DFT results

Task: estimate the SevenNet-l3i5 (machine-learned potential) result for a neutral missing Cu atom (v_Cu) (7-fold site) in monoclinic ScCu9Al2 (C2/m, monoclinic) (vs. pure elements, 36 atoms/cell) (remark: doubtful: a label or description may not fit the structure that was computed).
Answer: defect formation energy 0.2 eV

Q: What does MACE-MPA-0 (machine-learned potential) give for the (10-11) facet of rhombohedral Mg2Hf2Pt3 (R-3m, rhombohedral) (7.8 Å thick film)?
A: The surface energy is 1.5 J/m2.

Q: What does DFT (r2SCAN) give for substitutional Ni on the Pd site (Ni_Pd) in trigonal TiPdTe4 (P-3m1, trigonal) (1/4 substitution) (remark: doubtful: it includes the strain energy of another functional's geometry)?
A: The substitution energy is 0.2 eV.

Q: What does PBEsol+SOC give for the (1 0 0) facet of monoclinic Ta5Co (C2/m, monoclinic) (4.8 Å thick film)?
A: The net moment is 0.2 μB/atom.

Task: estimate the hybrid DFT (HSE06) result for hexagonal LuLi4Ag (P6/mmm, hexagonal).
Answer: energy of formation 0.0 eV/atom

Q: What does DFT (r2SCAN) give for cubic ScHfRhCo (F-43m, cubic)?
A: The lattice constant a is 6.409 Å.

Task: estimate the HSE06+D3 result for a nanosheet of hexagonal BiSeBr (bismuth selenobromide) (P63mc, hexagonal) (4-layer slab) (remark: doubtful).
Answer: ionization energy 7.0 eV

Q: What does N12 give for neutral interstitial Ge (Ge_i) in trigonal La3AgAl3Ge2 (P31m, trigonal) (supercell of 27 atoms)?
A: The density of states within about 0.4 eV of the Fermi level is 0.493 states/eV per atom.

Task: estimate the hybrid DFT (HSE06) result for the (11-20) facet of trigonal La4Au2Ag3 (P-3m1, trigonal) (10.2 Å thick film) (remark: doubtful: it includes the strain energy of another functional's geometry).
Answer: surface energy 0.8 J/m2

Q: What does DFT (r2SCAN) give for hexagonal CsS (P-62m, hexagonal)?
A: The mean electron mass is 0.60 m_e.

Task: estimate the DFT (r2SCAN) result for the (100) surface of β-MoB (Cmcm) (6.3 Å film).
Answer: work function 4.4 eV

Task: estimate the DFT (r2SCAN) result for substitutional In on the Zn site (In_Zn) (site 2 of 4) in triclinic Hg3Zn4Te7 (P1, triclinic) (1/8 substitution).
Answer: lattice constant a 4.496 Å, lattice constant b 10.09 Å, lattice constant c 11.05 Å, mean distance from the doped site to its 4 nearest neighbours 2.881 Å and change in volume per atom 2.831 %

Task: estimate the WC result for Cd3Hg4STe6 (Cm) (remark: doubtful: it includes the strain energy of another functional's geometry).
Answer: energy of formation -0.2 eV/atom

Q: What does DFT (r2SCAN) give for a neutral missing O atom (Va_O) (next to 1 Al and 1 V) in orthorhombic AlVO4 (aluminum vanadate) (Pnc2, orthorhombic) (supercell of 24 atoms)?
A: The net spin moment of the cell is 2 μB and the largest spin moment on one atom is 0.785 μB.

Q: What does SevenNet-0 (machine-learned potential) give for the (010) surface of Ba3LaO4 (C2/m) (3.8 Å film)?
A: The surface energy is 0.3 J/m2.

Task: estimate the vdW-DF3-opt1 result for rhombohedral ordered In0.2Ga0.8P0.2As0.8 (R3m, rhombohedral).
Answer: calculated band gap 0.0 eV

Q: What does DFT (PBEsol) give for monoclinic BaPd2SnSb (P21/m, monoclinic)?
A: The energy of formation is -0.8 eV/atom.

Task: estimate the MS-PBEl result for a neutral missing O atom (v_O) (site 3 of 4) in monoclinic MgHfTi2O7 (C2, monoclinic) (vs. pure elements, 33 atoms/cell) (remark: doubtful: it includes the strain energy of another functional's geometry).
Answer: defect formation energy 5.6 eV

Q: What does hybrid DFT (HSE06) give for substitutional Pb on the Sr site (Pb_Sr) (site 2 of 2) in tetragonal Sr5Cu2O8 (I4/mmm, tetragonal) (1/15 substitution)?
A: The substitution energy is 4.2 eV.

Task: estimate the DFT (r2SCAN) result for rhombohedral BaIrNiCu (R3m, rhombohedral) (remark: doubtful: it includes the strain energy of another functional's geometry).
Answer: energy of formation -0.1 eV/atom

Q: What does optB88-vdW give for the (010) surface of SrS2 (C2/c) (6.7 Å film)?
A: The calculated smallest direct gap is 1.306 eV.

Q: What does rVV10 give for Hf2TaSe4Te2 (C2/m)?
A: The volume is 27 Å³/atom.

Task: estimate the DFT-LDA result for rhombohedral LaNiO3 (R-3c, rhombohedral).
Answer: density of states within about 0.4 eV of the Fermi level 0.485 states/eV per atom

Task: estimate the hybrid DFT (HSE06) result for the (010) surface of GaAlAsSb (Cm) (8.0 Å film).
Answer: density of states within about 0.2 eV of the Fermi level 0.410 states/eV per atom

Task: estimate the hybrid DFT (HSE06) result for the (0 0 1) facet of orthorhombic TaVSi (Pnma, orthorhombic) (11.8 Å thick film) (remark: doubtful: it includes the strain energy of another functional's geometry).
Answer: surface energy 3.2 J/m2

Q: What does rev-vdW-DF2 give for the (0 0 1) facet of orthorhombic HfTiBi (Pnma, orthorhombic) (9.1 Å thick film)?
A: The work function is 4.1 eV.

Q: What does PBEsol+U+SOC give for tetragonal CrPO5 (P4/n, tetragonal) (remark: doubtful)?
A: The hole mass (harmonic mean over directions) is 3.442 m_e.

Q: What does r²SCAN+D3(BJ) give for monoclinic Bi2Te3 (bismuth telluride) (Cm, monoclinic)?
A: The bulk modulus is 28 GPa.
In the lab, Bi2Te3 (R-3m) shows a bulk modulus of 28.1 GPa (powder, equation-of-state fit below 3.2 GPa).

Q: What does PBEsol+D3 give for a neutral missing O atom (v_O) (4-fold site) in rhombohedral Al3PO7 (R3m, rhombohedral) (supercell of 33 atoms)?
A: The calculated widest gap near the Fermi level is 4.209 eV and the calculated gap between filled and empty levels is 4.209 eV.

Task: estimate the PET-MAD-S 1.6 (machine-learned potential) result for tetragonal Zr2AuZn (P4/mmm, tetragonal).
Answer: bulk modulus 107 GPa

Q: What does PET-MAD-S 1.6 (machine-learned potential) give for monoclinic Ca2Pd6Sb (C2/m, monoclinic) (remark: without LO-TO splitting)?
A: The top optical phonon is 249 cm-1.

Q: What does SevenNet-l3i5 (machine-learned potential) give for orthorhombic Sc3Ag2RhGe3 (Amm2, orthorhombic)?
A: The volume is 18 Å³/atom.